Formula & Space group & measured & Functional & Remark & Result \\
\hline
LiSrVS4 & I-4, No. 82 & - & PBE & - & energy of formation -1.27 eV/atom \\
Fe2HfBr10 & C2/m & - & r2SCAN+rVV10 & - & net moment 0.00 μB/atom \\
CdB2O4 & Aea2, No. 41 & - & r2SCANh & - & volume 10.6 Å³/atom \\
ScZnGa & P6_3/mmc, No. 194 & - & r2SCAN & - & net moment 0.00 μB/atom \\
Ti4NiBe & P4/mmm & - & r2SCAN+rVV10 & - & volume 14.3 Å³/atom \\
LiPtAs & P6_3/mmc, No. 194 & - & r2SCAN & - & energy of formation -0.59 eV/atom \\
CdCl2-type CoCl2 & - & volume = 21.09 Å³/atom (diffraction) & r2SCAN+U & - & volume 22.1 Å³/atom \\
RbK3Pt2C4 & P-3m1 & - & r2SCAN+rVV10 & - & bulk modulus 45 GPa \\
Mn2S3O12 & P2_12_12_1, No. 19 & - & a learned potential, quasi-harmonic to first order, on a structure that the potential relaxed and DFT didn't & - & thermal expansion along c at 300 K by a learned potential 9.6 10⁻⁶/K \\
TiWBr6 & P4_2/m, No. 84 & - & r2SCAN+U & the magnetic order is undecided & largest atomic moment 2.05 μB; magnetisation 0.17 T; lead of parallel spins over the best other order 0.0 meV per magnetic atom \\
LiMgRhSi & F-43m & - & r2SCAN & - & density 4.96 g/cm³; cohesive energy 3.88 eV/atom; states at Fermi level 0.40 per eV per atom \\
PtAl & P6_3/mmc, No. 194 & - & PBE & - & net moment 0.00 μB/atom \\
Sr2PBr & R-3m, No. 166 & - & HSEsol & - & net moment 0.00 μB/atom \\
EuSi2 & P-3m1, No. 164 & - & r2SCAN & - & bulk modulus 62 GPa \\
TaCoNi2 & Amm2, No. 38 & - & r2SCAN & - & energy of formation -0.26 eV/atom \\
CaPtPb & Pnma, No. 62 & - & r2SCAN & - & energy of formation -0.80 eV/atom \\